First-principles data

Calculations on Bi2Cu2BaO8 (space group R-3) with GGA-PBEsol yield a density ρ of 7.138 g/cc, a mean nearest-neighbor separation of 2.081 angstrom, an a of 5.263 angstrom, a lattice parameter c of 23.58 angstrom and a mean interatomic distance between copper and its 6 nearest neighbouring atoms of 2.009 angstrom.
Calculations on Ge_P (site 5 of 5) in Ga6P5As (space group P3m1) (5% Ge-doped) with DFT-LDA (remark: doubtful) yield a cell spin magnetic moment of 0.002 μ_B and a maximum local spin moment of 0.000 μ_B.
Calculations on a neutral Ag vacancy in YAu4Ag (space group F-43m) (24-atom cell) with GGA-PBEsol yield an electronic density of states near the Fermi level (within about 0.4 eV) of 0.449 states/eV per atom.
Calculations on the (100) surface of Pb4SSe2Te (space group C2/m) (14.2 Å film) with PBE0@PBE yield an ionization energy of 5.9 eV.
With HSE06@PBE, we obtain for Ta2LiNaO6 (space group R3) a calculated VBM–CBM gap of 5.2 eV.
Calculations on a (100)-oriented Al2CuCoRu2 surface (space group Cmmm) (4.1 Å slab) with WC (remark: doubtful: it includes the strain energy of another functional's geometry) yield a surface energy σ of 2.5 J m-2.
Calculations on a (100)-oriented TiBrCl surface (space group P4/nmm) (11.5 Å slab) with GGA-PBE yield a mean nearest-neighbor separation of 2.606 angstrom, a film thickness (nucleus to nucleus) of 10.82 angstrom and a min. internuclear distance of 2.441 angstrom.
With r²SCAN+rVV10, we obtain for a neutral Al interstitial in alpha-AlF3 (space group R-3c) (32-atom cell) a cell spin magnetic moment of 1 μ_B and a maximum local spin moment of 0.116 μ_B.
With GGA-PBE, we obtain for W2Si3Ge (space group Amm2) an a of 4.607 angstrom, a b lattice parameter of 4.611 angstrom, a lattice parameter c of 7.970 angstrom, a density ρ of 10.29 g/cc, a mean nearest-neighbor separation of 2.627 angstrom and a min. internuclear distance of 2.603 angstrom.
Calculations on a (10-10) thin film of Zn (around 11 Å in thickness) with rev-vdW-DF2 yield an E_vac − EF of 4.5 eV.
With r²SCAN+D3(BJ), we obtain for W3NbSe8 (space group Pmm2) a density ρ of 8.477 g/cc, a mean nearest-neighbor separation of 2.537 angstrom, an a of 3.340 angstrom, a b lattice parameter of 12.94 angstrom, a lattice parameter c of 5.784 angstrom and a mean interatomic distance between tungsten and its 6 nearest neighbouring atoms of 2.537 angstrom.
In the lab, Au2P3 (C2/m) shows a formation enthalpy of -0.209 eV/atom (single crystal, 298 K). Calculations on Au2P3 (space group C2/m) with r²SCAN yield an E_form of -0.2 eV/atom.
Measurements on CdO (Fm-3m) find a mean surface energy of 0.5 J/m² (rough surface enthalpy from heat of dissolution of powder, heat of solution calorimetry). With r²SCAN, we obtain for a (110)-oriented CdO surface (space group F-43m) (9.0 Å slab) a surface energy σ of 0.9 J m-2.
With r²SCAN+rVV10, we obtain for Se_Te^{×} in MoSeTe (space group P-6m2) (24-atom supercell, elemental reference states) (remark: doubtful: it includes the strain energy of another functional's geometry) a formation enthalpy of -0.8 eV.
Calculations on a (001)-oriented NiPd surface (space group C2/m) (13.0 Å slab) with MACE-MPA-0 (machine-learned potential) yield a surface energy σ of 1.7 J m-2.
Calculations on Y substituting for Ca in CaB3C3 (space group R3m) (1 in 4) with r²SCAN yield an electronic density of states near the Fermi level (within about 0.4 eV) of 0.274 states/eV per atom.
Calculations on a neutral Ti vacancy (site 3 of 3) in TaTi3Si4 (space group Pmmm) (32-atom cell) with GGA-PBEsol yield a mean radial displacement of the defect's first coordination shell (positive outward) of -0.070 angstrom and a maximum displacement of a host atom from its unrelaxed position of 0.119 angstrom.
With MACE-MPA-0 (machine-learned potential), we obtain for a (110)-oriented HfTi2CN2 surface (space group I4/mmm) (4.4 Å slab) a surface energy σ of 1.7 J m-2.
Calculations on Mg substituting for In (site 1 of 2) in InGa2N3 (space group P3m1) (1 in 6) with r²SCAN yield a substitution energy E_sub of -0.5 eV.
With GGA-PBE, we obtain for a neutral Ga vacancy in In2GaAlP4 (space group P-42m) (32-atom cell) a mean radial displacement of the defect's first coordination shell (positive outward) of -0.048 angstrom and a maximum displacement of a host atom from its unrelaxed position of 0.082 angstrom.
Calculations on Sn4S4Te3Se (space group P3m1) with PET-MAD-S 1.6+D3(BJ) (machine-learned potential) yield a min. optical phonon freq. at Γ (imag. as negative) of 63.96 cm⁻¹.
With GGA-PBE, we obtain for a nanosheet of AlCuSe2 (space group Amm2) (2-layer slab) an electronic density of states near the Fermi level (within about 0.2 eV) of 0.199 states/eV per atom.
Calculations on V_Cu^{×} in In2CuO4 (space group I41/amd) (28-site supercell) with HSE yield a cell spin magnetic moment of 5 μ_B and a maximum local spin moment of 0.991 μ_B.
Calculations on V_Ta^{×} (site 2 of 2) in Ta2ZrCaO8 (space group C2) (24-site supercell) with GGA-PBEsol (remark: doubtful) yield a cell spin magnetic moment of 5 μ_B and a maximum local spin moment of 0.870 μ_B.
Calculations on a (100)-oriented NiPtGeSi surface (space group Pmn21) (3.5 Å slab) with GGA-PBEsol yield a mean nearest-neighbor separation of 2.364 angstrom, a film thickness (nucleus to nucleus) of 2.932 angstrom and a min. internuclear distance of 2.323 angstrom.
Calculations on P substituting for Si in Sn7Si (space group P-43m) (1 in 4) with GGA-PBEsol yield a substitution energy E_sub of 0.1 eV.
With GGA-PBE, we obtain for a (11-20)-oriented Cd3S2Se surface (space group P3m1) (6.4 Å slab) an E_vac − E_CBM of 4.2 eV.
In experiments on Ni (Fm-3m), the volume is 10.94 Å³/atom (293 K, diffraction). Calculations on gamma-Ni with revPBE yield a V/N of 11 Å³/atom.
With revPBE+D3(BJ), we obtain for chalcopyrite MgGeAs2 an E_form of -0.2 eV/atom.
With DFT-LDA, we obtain for a (010)-oriented TiSi surface (space group Cmmm) (8.4 Å slab) an E_vac − EF of 3.9 eV.
Calculations on GaB3Sb2P2 (space group Cmm2) with WC yield an E_form of 0.2 eV/atom.
With rev-vdW-DF2, we obtain for a nanosheet of GeBrI (space group P3m1) (1 monolayer) (remark: doubtful) an E_vac − E_CBM of 3.9 eV.